First-principles data

## AgGaSTe [No. 9]
DFT-HSE06 results
remark: without LO-TO splitting
highest optical phonon frequency at Γ: 331 cm⁻¹

## Nb$_3$Cu [No. 65]
PET-MAD-S 1.6 (machine-learned potential) results
remark: without LO-TO splitting
highest optical phonon frequency at Γ: 220 cm⁻¹

## Sr2OIBr [Ima2], -1.5% biaxial strain in the (100) plane
DFT-PBEsol results
remark: without LO-TO splitting
highest optical phonon frequency at Γ: 459 cm⁻¹

## CoBiS [No. 31], (010) in-plane biaxial strain of +2.25%
DFT-r2SCAN results
remark: without LO-TO splitting
highest optical phonon frequency at Γ: 305 cm⁻¹

## CaBi$_2$O$_6$ [No. 162], (0001) in-plane biaxial strain of -0.5%
DFT-r2SCAN results
remark: without LO-TO splitting
highest optical phonon frequency at Γ: 582 cm⁻¹

## ZnGe$_4$O$_9$ [No. 5]
rigid-ion Morse (force field) results
remark: doubtful: it relaxed to a cell whose proportions differ from the given one's by over 8%; without LO-TO splitting
highest optical phonon frequency at Γ: 997 cm⁻¹

## LuScAu$_2$O$_6$ [No. 10], (100) in-plane biaxial strain of +3%
DFT-PBEsol results
remark: without LO-TO splitting
highest optical phonon frequency at Γ: 739 cm⁻¹

## alpha-VIr [No. 65], uniaxial strain ε = -1.5% along [100]
HSEsol results
remark: without LO-TO splitting
highest optical phonon frequency at Γ: 410 cm⁻¹

## ordered In$_{0.75}$Ga$_{0.25}$Se [No. 160], uniaxial strain ε = -1.6% along [11-20]
rVV10 results
remark: without LO-TO splitting
highest optical phonon frequency at Γ: 243 cm⁻¹

## CN [No. 58], uniaxial strain ε = +0.5% along [010]
B3LYP results
remark: without LO-TO splitting
highest optical phonon frequency at Γ: 1358 cm⁻¹
experiment: unstrained CN (Pbca): highest zone-centre phonon 2340 cm⁻¹ (20 K, Raman spectroscopy)

## LaAgSSe [No. 166]
MACE-MPA-0 (machine-learned potential) results
remark: without LO-TO splitting
highest optical phonon frequency at Γ: 248 cm⁻¹

## Ru4SnN2O [P-6m2]
DFT-PBEsol results
remark: without LO-TO splitting
highest optical phonon frequency at Γ: 502 cm⁻¹